Calculated properties

At the HSE06@PBE level, MgZnO2 (R3m) (+1.5% biaxial strain in the (0001) plane) shows a calculated smallest direct gap of 3.287 eV. Experimentally, MgZnO2 (alloy, P63mc) has a band gap of 4.5 eV (film).

At the GLLB-SC level, zirconium(IV) bromide (ZrBr4) (P2/c) (on the lattice of ZrCl4) shows a calculated smallest direct gap of 4.052 eV.

According to HSE06@PBE, KYSn2O6 (Amm2) (started as Amm2) has a calculated smallest direct gap of 3.984 eV.

According to PBE, LiBiSn2O6 (R3) has a calculated smallest direct gap of 2.633 eV.

At the revTPSS level, CuPt-ordered In2PAs (R3m) shows a calculated smallest direct gap of 0.147 eV.

According to SCAN, a 2D form of gallium(II) telluride (GaTe) (on the lattice of GaSe) has a calculated smallest direct gap of 2.576 eV.

According to revPBE, HfTi3O8 (C2/m) has a calculated smallest direct gap of 2.013 eV.

At the HSE06 level, BaPbSn2O6 (Amm2) shows a calculated smallest direct gap of 3.398 eV.

According to HSE03, InGaTeSe (Ima2) (+2% uniaxial strain along [100]) (remark: doubtful: the gap is so narrow that the bands may be crossed or inverted) has a calculated smallest direct gap of 0.113 eV.

At the GFN1-xTB (tight binding) level, WMoS4 (P-3m1) (remark: doubtful: it relaxed to a cell whose proportions differ from the given one's by over 8%) shows a calculated smallest direct gap of 0.986 eV. As measured, Mo0.5W0.5S2 (alloy, 2H, P63/mmc) has a smallest direct gap of 1.94 eV (80 K, reflectance spectroscopy).

According to PBE, Mg2Zn3O5 (R-3m) has a calculated smallest direct gap of 1.651 eV. As measured, Zn0.6Mg0.4O (alloy, wurtzite, P63mc) has an optical gap of 4.35 eV (film, 298 K, direct-gap plot, excitonic edge, barrier layer, optical transmittance).

At the r2SCAN level, InGa4P5 (I-4) (on the lattice of InGa4As5) shows a calculated smallest direct gap of 1.102 eV.

At the LDA level, MoSTe (P63mc) shows a calculated smallest direct gap of 1.367 eV.

At the GFN1-xTB (tight binding) level, ZrWS4 (P-6m2) (remark: doubtful: it relaxed to a cell whose proportions differ from the given one's by over 8%) shows a calculated smallest direct gap of 0.424 eV.

According to HSE06@PBE, hafnium orthosilicate (HfSiO4) (Cmmm) (+2.4% biaxial strain in the (100) plane) has a calculated smallest direct gap of 3.793 eV.

At the PBE+D3(BJ) level, InGa3Se4 (P3m1) shows a calculated smallest direct gap of 0.534 eV.

According to PBE0@PBE, zinc telluride (ZnTe) (P6222) has a calculated smallest direct gap of 1.939 eV. In the lab, ZnTe (zincblende, F-43m) shows a band gap of 2.28 eV (300 K).

At the r2SCAN level, InGaPAs (R3m) shows a calculated smallest direct gap of 0.750 eV.

At the PBE level, Ca2CdGeO5 (Pmm2) shows a calculated smallest direct gap of 1.834 eV.

According to AM05, calcite-type indium orthoborate has a calculated smallest direct gap of 3.029 eV.

According to GW (G0W0 from PBE), h-boron nitride (-1.5% biaxial strain in the (0001) plane) has a calculated smallest direct gap of 5.271 eV. In experiments on BN (hexagonal (layered), P63/mmc), the smallest direct gap is 6.42 eV (film, 300 K, photocurrent excitation spectroscopy).

At the rSCAN level, Sn2SSe3 (P3m1) shows a calculated smallest direct gap of 1.218 eV.

According to LDA, ScBi2GaO6 (R-3) (-2% biaxial strain in the (0001) plane) has a calculated smallest direct gap of 2.353 eV.

According to PBEsol, ZrHf2SiO8 (Pm) has a calculated smallest direct gap of 2.664 eV.

According to B3LYP, Al2PAs (P3m1) (on the lattice of Ga2PAs) has a calculated smallest direct gap of 3.230 eV.

According to r2SCAN, cubic hafnium dioxide has a calculated smallest direct gap of 4.335 eV. In the lab, HfO2 (phase not stated) shows a smallest direct gap of 5.9 eV.

At the revTPSS level, CsPbBr2I (Amm2) (+3% uniaxial strain along [100]) shows a calculated smallest direct gap of 1.612 eV.

According to RPBE, zirconium oxide (ZrO2) (P42/nmc) has a calculated smallest direct gap of 4.215 eV. In experiments on ZrO2 (tetragonal, P42/nmc), the smallest direct gap is 5.87 eV (film, nanostructure, 5 nm layers in Al2O3 nanolaminate, Al2O3 absorption subtracted, optical transmission and reflection).

At the WC level, Mg2ZnCl6 (C2/m) shows a calculated smallest direct gap of 4.664 eV.

According to PBE, a sheet of WS2 (+2.4% biaxial strain in its plane) has a calculated smallest direct gap of 1.638 eV.

According to TPSS, SnGeTe2 (Cm) has a calculated smallest direct gap of 0.299 eV.

At the r2SCAN level, LiBiI4 (Imma) (-0.5% biaxial strain in the (001) plane) shows a calculated smallest direct gap of 2.174 eV.